DFT results

As2O5 (P212121) by r2SCAN+rVV10 => shear modulus G 51 GPa, tensile modulus 132 GPa
Bi3O2Se3 (I4/mmm, #139) by r2SCAN+rVV10 => ΔHf -0.8 eV/atom
chalcopyrite MgSiP2 by r2SCAN meta-GGA => high-frequency dielectric constant ε∞ (r2SCAN) 7.71; vs experimental value: electronic permittivity = 7.423 (single crystal, in the basal plane, ellipsometry)
Ni4Ta7VO24 (P1, #1) by r2SCAN+U => theoretical density 7.99 g/cm^3, ΔE vs. competing phases 20 meV per atom
rutile OsO2 by r2SCAN meta-GGA => ΔHf -1.0 eV/atom; vs experimental value: formation enthalpy = -70.4 kcal/mol, or -1.02 eV/atom (298 K)
Co2TiGa (Fm-3m) by r2SCAN meta-GGA => shear modulus G 111 GPa, tensile modulus 276 GPa
BiRu3O9 (R-3, #148) by r2SCAN+rVV10 => interlayer sliding barrier 2.20 meV/Å²
YAuO2 (R-3m, #166) by r2SCAN meta-GGA => average volume per atom 16 Å³ per atom
Mg10In2O13 (P-1) by HSE06 hybrid DFT => theoretical minimum direct band gap 5.10 eV
SrBeF4 (P2_1/c, #14) by r2SCAN meta-GGA => theoretical density 3.88 g/cm^3, ΔE vs. competing phases 7 meV per atom, cohesive energy (E_coh) 5.44 eV/atom
Be3N2 (Pn-3m, #224), without spin polarization by r2SCAN meta-GGA => theoretical density 2.75 g/cm^3, cohesive energy (E_coh) 5.11 eV/atom; vs experimental value: Be3N2 (Ia-3): density = 2.71 g/cm³ (printed as specific gravity)
ZnAlNS (Pca2_1, #29) by r2SCAN meta-GGA => theoretical density 4.03 g/cm^3, ΔE vs. competing phases 192 meV per atom, cohesive energy (E_coh) 4.32 eV/atom